SnPt2MoS8 (space group P2/m, No. 10) was studied in vdW-DF3-opt2, where its density of states within about 0.4 eV of the Fermi level equals 0.305 states/eV per atom.

Within PBEsol, SrNiIn (space group Pnma, No. 62) (lattice fixed to that of SrPtIn) is found to have a density of states within about 0.4 eV of the Fermi level of 0.684 states/eV per atom.

Ti8Si2C3N (space group Cm, No. 8) ([001]–[010] shear strain: +4.5%) was studied in HSE06, where its density of states within about 0.4 eV of the Fermi level equals 0.322 states/eV per atom, its energy relative to the unstrained cell equals 12.78 meV/atom and its shear stress equals 7.346 GPa.

Ta6CrMo5 (space group Immm, No. 71) (under biaxial strain of +3% in the (010) plane, other dimensions fixed) was studied in HSE12, where its density of states within about 0.4 eV of the Fermi level equals 0.699 states/eV per atom.

Ta2IrNi8 (space group C2/m, No. 12) (biaxially strained by -0.75% in the (001) plane) was studied in HSE06, where its density of states within about 0.4 eV of the Fermi level equals 0.580 states/eV per atom.

Bi3RuAl2O9 (space group P-3m1, No. 164) was studied in r²SCAN, where its density of states within about 0.4 eV of the Fermi level equals 0.207 states/eV per atom, its spin polarisation near the Fermi level equals -81.96 % and its largest spin moment on one atom equals 0.707 μB.

Cu5In2 (space group Cccm, No. 66) (lattice fixed to that of Ag5In2) was studied in r²SCAN-L (remark: doubtful: a control may not isolate what it is meant to, or may not be quite as described), where its density of states within about 0.4 eV of the Fermi level equals 0.359 states/eV per atom.

Within rev-vdW-DF2+SOC, VSn3S2Se6 (space group P2/m, No. 10) is found to have a density of states within about 0.4 eV of the Fermi level of 0.395 states/eV per atom, a largest spin moment on one atom of 1.088 μB and a largest orbital moment on one atom, in size of 0.036 μB.

Within r²SCAN, Pt10CdIn (space group Cmmm) (+1.6% biaxial strain in the (001) plane) is found to have a density of states within about 0.4 eV of the Fermi level of 0.806 states/eV per atom, an energy relative to the unstrained cell of 4.546 meV/atom and a mean in-plane stress, positive in tension of 2.651 GPa.

La3FeGaS7 (space group P63) (spins ferromagnetic) was studied in r²SCAN, where its density of states within about 0.4 eV of the Fermi level equals 0.261 states/eV per atom, its spin polarisation near the Fermi level equals -26.62 % and its largest spin moment on one atom equals 3.257 μB.

La6GdSe8 (space group Fm-3m, No. 225) was studied in HSE06, where its density of states within about 0.4 eV of the Fermi level equals 0.395 states/eV per atom, its spin polarisation near the Fermi level equals 7.62 % and its largest spin moment on one atom equals 7.108 μB.

Mn2Ga5 (space group P4/mbm, No. 127) was studied in HSE06, where its density of states within about 0.4 eV of the Fermi level equals 0.336 states/eV per atom, its spin polarisation near the Fermi level equals -9.27 % and its largest spin moment on one atom equals 3.425 μB. In experiments on it, the ordered moment is 1.777 μB (for Mn, neutron diffraction).

Within TPSS, TaBi2 (space group Pnma, No. 62) is found to have a density of states within about 0.4 eV of the Fermi level of 0.725 states/eV per atom.

Within r²SCAN, Ti3Ni4Ge4 (space group Immm) is found to have a density of states within about 0.4 eV of the Fermi level of 0.551 states/eV per atom.

PdPt3Al8 (space group Pm-3m, No. 221) was studied in PBEsol+SOC (remark: doubtful), where its density of states within about 0.4 eV of the Fermi level equals 0.340 states/eV per atom.

Nb2SnReSe8 (space group Cm, No. 8) was studied in GAM, where its density of states within about 0.4 eV of the Fermi level equals 0.385 states/eV per atom.

TiSn3S2Se4Te2 (space group P3m1) (on the lattice of TiMo3S2Se4Te2) was studied in r²SCAN+rVV10, where its density of states within about 0.4 eV of the Fermi level equals 0.580 states/eV per atom.

VTi5C6 (space group C2/m, No. 12) (biaxially strained by +1.5% in the (100) plane) was studied in PBEsol, where its density of states within about 0.4 eV of the Fermi level equals 0.266 states/eV per atom, its energy relative to the unstrained cell equals 7.632 meV/atom and its mean in-plane stress, positive in tension equals 8.381 GPa.

YC12 (space group Fm-3m, No. 225) (lattice fixed to that of YB12) was studied in OFR2, where its density of states within about 0.4 eV of the Fermi level equals 0.350 states/eV per atom.

Sc3SnO2 (space group P63/mmc) was studied in r²SCAN+D3(BJ), where its density of states within about 0.4 eV of the Fermi level equals 0.452 states/eV per atom.

Within r²SCAN, TiVO4 (space group I41md, No. 109) is found to have a density of states within about 0.4 eV of the Fermi level of 0.285 states/eV per atom, a spin polarisation near the Fermi level of 99.73 % and a largest spin moment on one atom of 1.039 μB.

IrAuCd2In2 (space group P4/mmm) was studied in HSE06, where its density of states within about 0.4 eV of the Fermi level equals 0.389 states/eV per atom.

Li4Co3IrTe8 (space group R-3m, No. 166) was studied in r²SCAN, where its density of states within about 0.4 eV of the Fermi level equals 0.270 states/eV per atom.

ZrSn2Te6 (space group P-31c) was studied in r²SCAN+rVV10, where its density of states within about 0.4 eV of the Fermi level equals 0.600 states/eV per atom.